Simulation summary

We ran DFT-r2SCAN on CmB6 (space group Pm-3m) and found that its maximum local moment m_max is 6.70 μB, its Js is 0.00 T, its magnitude of the spin polarisation P at the Fermi energy is 0.00 % and its min(E_non-FM) − EFM is -24 meV per magnetic atom.
When Ca(OH)2 (space group P-3m1) is calculated with DFT-r2SCAN, the mean atomic volume is 10.8 Å³/atom. In experiments on it, the volume is 10.96 Å³/atom (diffraction).
We ran DFT-r2SCAN on Sn4Cu5 (space group P1, #1) (slab: large) and found that its DFT-r2SCAN adsorption energy of atomic hydrogen is -0.12 eV, its *CO adsorption energy ΔE from r2SCAN is -1.24 eV and its difference in adsorption energy (H minus CO) at the r2SCAN level is 1.12 eV.
We ran DFT-PBEsol on RuZrRhYTe2 (space group R3m, #160) and found that its ΔHf is -0.91 eV per atom.
When the (010) face of ordered Ge0.05Si0.95C (space group Pm, #6) (against: TiO2) is calculated with r²SCAN+rVV10, the ionization energy (IE) calculated with a semilocal XC functional is 5.87 eV and the semilocal electron affinity χ = E_vac − EC is 3.37 eV.
When Mg35NdB72 (space group P6/mmm, #191) is calculated with DFT-r2SCAN, the mean atomic volume is 9.7 Å³/atom.
When Sr16Ge3As2Te7 (space group P1, #1) is calculated with DFT-HSE06, the calculated band gap is 1.60 eV.
We ran r²SCAN+rVV10 on ZnAl2Te4 (space group I-4) and found that its volumetric mass density is 4.91 g cm⁻³, its energy above the lowest-energy combination of other phases is -24 meV per atom and its E_coh is 3.29 eV per atom. Measurements on ZnAl2Te4 (I-4) find a density of 4.95 g/cm³ (defect chalcopyrite, structure uncertain).
When Li2PdAl (space group F-43m) is calculated with DFT-r2SCAN, the bulk modulus B0 is 73 GPa.
When Mg3Y2Ge3O12 (space group I4_1/acd, #142) is calculated with DFT-r2SCAN, the magnetic moment per atom is 0.00 μB per atom.
We ran DFT-r2SCAN on SnTiZr19Sb12N3 (space group P1, #1) and found that its volumetric mass density is 7.64 g cm⁻³, its energy above the lowest-energy combination of other phases is 42 meV per atom, its E_coh is 5.44 eV per atom and its DOS at the Fermi level is 0.55 per eV per atom.
When copper is calculated with DFT-r2SCAN, the G is 58 GPa and the elastic modulus is 155 GPa. Experimentally, it has a shear modulus of 45.5 GPa (polycrystal, 291 K, worked, oscillation method) and a Young's modulus of 130 GPa (fcc).
We ran DFT-HSE06 on ReAlSi (space group P4/nmm) and found that its calculated Eg (direct) is 1.65 eV.
When HfMgAs2 (space group R-3m, #166) (pH: 7) is calculated with a Pourbaix diagram (r²SCAN, with tabulated energies of ions and oxides), the Pourbaix decomposition energy at pH 7 and 0 V is 1.82 eV per atom, the proportion of atoms other than O and H forming aqueous or gaseous species at 0 V and pH 7 is 25 % and the volume ratio of oxygen-containing solid products to the parent phase at pH 7 and 0 V is 0.4.
When AlZnPSe (space group R3m, #160) is calculated with the study of doping limits (r²SCAN+rVV10, against HSE06's band edges), the p-type doping limit relative to the valence band maximum is 0.82 eV, the n-type pinning energy below the CBM is 0.65 eV and the lesser of the p-type doping limit above EV and the n-type doping limit below EC is 0.65 eV.
We ran DFT-r2SCAN on Ta3LuO9 (space group P2_1/m, #11) and found that its volumetric mass density is 9.07 g cm⁻³, its energy above the lowest-energy combination of other phases is 5 meV per atom and its E_coh is 7.42 eV per atom.
When Zr2GaSi2Sb (space group Cmcm) is calculated with DFT-r2SCAN, the ΔHf is -0.60 eV per atom.
We ran r²SCAN+rVV10 on AlNbSb (space group P4/nmm, #129) and found that its magnetic moment per atom is 0.00 μB per atom.
When the (010) face of TlRhMg (space group Cmcm, #63) is calculated with RPBE (remark: relaxed again to a volume 8% larger than its try's), the *CO adsorption energy ΔE from RPBE is -0.02 eV.
We ran DFT-r2SCAN on the (111) face of Ga2ZnTi (space group P4/mmm, #123) and found that its surface energy γ is 1.36 J/m^2.
When W3Hf2RbN6 (space group P-6m2, #187) is calculated with DFT-r2SCAN, the mean atomic volume is 11.6 Å³/atom.
We ran r²SCAN+rVV10 on Zr16CoBr31 (space group R3m, #160) (remark: the magnetic order is undecided) and found that its magnetic moment per atom is 0.04 μB per atom.
When Mg3In4 (space group I4/mmm) is calculated with r²SCAN+rVV10, the calculated band gap is 0.00 eV.
We ran DFT-PBEsol on Sn2Zr6C (space group Fm-3m, #225) and found that its mean atomic volume is 19.9 Å³/atom.
We ran DFT-r2SCAN on CoNi3Te8 (space group C2/m, #12) and found that its volumetric mass density is 7.37 g cm⁻³, its energy above the lowest-energy combination of other phases is -2 meV per atom, its E_coh is 3.29 eV per atom and its DOS at the Fermi level is 0.42 per eV per atom.
We ran DFT-r2SCAN on Hf3Rh2O9 (space group C2/c, #15) and found that its bulk modulus B0 is 200 GPa.
When MoTe5O18 (space group P2_1, #4) is calculated with r²SCAN+rVV10, the volumetric mass density is 5.92 g cm⁻³, the energy above the lowest-energy combination of other phases is 20 meV per atom and the E_coh is 4.07 eV per atom.
When the (210) face of V4CuS8 (space group F-43m, #216) is calculated with DFT-r2SCAN, the work function Φ is 5.59 eV.
When B2TeO6 (space group R-3, #148) is calculated with DFT-r2SCAN, the volumetric mass density is 3.89 g cm⁻³, the energy above the lowest-energy combination of other phases is 35 meV per atom and the E_coh is 5.31 eV per atom.
We ran r²SCAN+rVV10 on PZT 75/25 (space group I4mm, #107) and found that its electron effective mass m* is 0.34 m_0.
When CoRb2As2O7 (space group P-42_1m, #113) is calculated with r²SCAN+U, the ΔHf is -1.72 eV per atom.
We ran DFT-r2SCAN on Mg3Cu2 (space group P4/mbm) and found that its volumetric mass density is 3.93 g cm⁻³, its energy above the lowest-energy combination of other phases is 54 meV per atom, its E_coh is 2.63 eV per atom and its DOS at the Fermi level is 0.26 per eV per atom.